Calculated properties

The Cl_S defect in marcasite FeS₂ in #58 (1 out of 16) was studied in vdW-DF, where its calculated maximum bandgap in the neighbourhood of the Fermi energy equals 0.355 eV and its calculated HOMO-LUMO gap equals 0.121 eV.

A sheet of 10H-PbI2 in P3m1 (2 layers) was studied in PET-OMat-S+D3(BJ) (machine-learned potential), where its energy of cleavage equals 0.20 J/m².

The (010) facet of ZnCdSe₂ in #8 (10.3 Å thick) was studied in DFT-LDA, where its valence band maximum below the vacuum level equals 5.88 eV.

Within DFT (PBEsol), a neutral Sc interstitial in ScAl2N3 in P63mc (48-atom cell) is found to have a total magnetization of the cell of 1 μB and a maximum spin magnetic moment on a single atom of 0.184 μB.

The Ta_Mo defect in MoNa₂O₄ in #227 (1 out of 4) was studied in r2SCAN meta-GGA, where its a-axis length equals 9.104 angstrom, its mean distance between the dopant and its 4 nearest neighbours equals 1.856 angstrom and its volumetric strain based on volume per atom equals 1.216 %.

The (001) surface of rutile HfO2 in P42/mnm (8.0 Å film) was studied in HSE06 hybrid DFT, where its EA equals 1.72 eV. In experiments on HfO2 (phase not stated), the electron affinity is 2.5 eV.

The (11-20) facet of AlB2-type LuB₂ (8.0 Å thick) was studied in DFT (PBEsol), where its surface energy γ equals 2.83 J/m².

Within revPBE, the In_Ga defect in Al₃GaN₄ in #156 (1 out of 4) (remark: doubtful: it includes the strain energy of another functional's geometry) is found to have a substitution energy of 1.97 eV.

GaAl7N8 in Cm was studied in HSE06 hybrid DFT, where its calculated maximum bandgap in the neighbourhood of the Fermi energy equals 5.401 eV and its calculated HOMO-LUMO gap equals 5.401 eV.

Within vdW-DF-cx, a 2D slab of Ge₂SSe in #26 (layer number N = 1) is found to have an EA of 3.33 eV.

ST12 Ge was studied in MACE-MPA-0 (machine-learned potential), where its V/N equals 22.0 A^3/atom. As measured, Ge (P43212) has a volume of 20.45 Å³/atom (diffraction).

α-cristobalite SiO2 in P41212 was studied in DFT (PBE), where its mean high-frequency relative permittivity equals 2.220, its static refractive index n(0) averaged over directions equals 1.490 and its signed birefringence (nε − nω) equals -0.003. In experiments on SiO2 (P41212), the electronic permittivity is 2.2 (along c), the refractive index is 1.487 (low-cristobalite, at 589 nm, 298 K, synthetic, mean index, white light, immersion) and the size of the birefringence is 0.003 (α-cristobalite, at 589 nm, approximate value).

Within r2SCAN meta-GGA, the (001) facet of FeAs₄ in #15 (20.7 Å thick) (remark: doubtful) is found to have a vacuum work function of 4.97 eV.

Within DFT (PBE), the (111) facet of cubic BaF₂ in #225 (10.8 Å thick) is found to have a surface energy γ of 0.28 J/m². As measured, it has a surface energy of 0.28 J/m² (single crystal, (111) face, low temperature, cleavage).

Within MACE-MPA-0 (machine-learned potential), the neutral Vac_Zr defect in NbZrO₄ in #115 (pure-element reservoirs, 24-atom supercell) is found to have a formation energy E_f of 4.88 eV.

Within DFT (PBEsol), Ta₃HfSe₃O₅ in #25 is found to have a V/N of 15.7 A^3/atom.

The neutral Inᵢ defect in Al₂In₃As₃Sb₂ in #8 (30-atom supercell) was studied in PBE+D3(BJ), where its calculated HOMO-LUMO gap equals 0.000 eV.

Na2AgCu3Cl6 in P31m was studied in PBE+D4 (remark: doubtful: it includes the strain energy of another functional's geometry), where its ΔEf equals -0.83 eV/atom.

Within DFT (PBE), Nb₃Ta₂N₅ in #5 (remark: without LO-TO splitting) is found to have a highest Γ-point phonon frequency of 558 cm-1.

The (100) facet of ThGe₂ in #65 (8.0 Å thick) was studied in r²SCAN+D3(BJ)-ATM (remark: doubtful: it includes the strain energy of another functional's geometry), where its surface energy γ equals 1.26 J/m².

Ga3Al2PAs4 in Cm was studied in DFT (PBE), where its ΔEf equals -0.42 eV/atom.

Within PET-MAD-S 1.6 (machine-learned potential), chalcopyrite MgSiAs2 in I-42d is found to have a ΔEf of -0.41 eV/atom.

Within r2SCAN meta-GGA, a neutral Ge vacancy in Si3C2Ge in P21 (24-atom cell) is found to have an average DOS within approximately ±0.4 eV of the Fermi level of 0.142 states/eV per atom.

Within DFT (PBE), the (100) facet of SnHfO₄ in #65 (13.6 Å thick) (remark: doubtful: it includes the strain energy of another functional's geometry) is found to have a surface energy γ of 0.85 J/m².

FeLi₃F₆ in #162 was studied in DFT-LDA (remark: doubtful), where its calculated HOMO-LUMO gap equals 1.246 eV.

Within WC, the (010) facet of In₃PAsSb in #8 (4.4 Å thick) (remark: doubtful: it includes the strain energy of another functional's geometry) is found to have a surface energy γ of 0.46 J/m².

Within DFT-LDA, the (100) facet of InScY₂N₄ in #119 (4.8 Å thick) is found to have an EA of 2.81 eV.

Within PBE+D3(BJ), the (110) facet of HP3-SiS₂ (17.1 Å thick) is found to have a valence band maximum below the vacuum level of 6.67 eV.

Hg₂Cd₃SeTe₄ in #119 was studied in DFT (PBE) (remark: doubtful: it relaxed to a cell whose proportions differ from the given one's by over 8%), where its V/N equals 35.2 A^3/atom.

TaCrO₄ in #109 was studied in DFT (PBE), where its maximum spin magnetic moment on a single atom equals 2.982 μB.

Within DFT (PBE), fluorite-type CoSi₂ in #225 is found to have an average DOS within approximately ±0.2 eV of the Fermi level of 0.354 states/eV per atom and a Fermi velocity averaged over the Fermi surface of 7.316 10⁵ m/s.

The (010) surface of LiAsSe2 in Cc (13.5 Å film) was studied in HSE06+D3(BJ), where its EA equals 4.43 eV.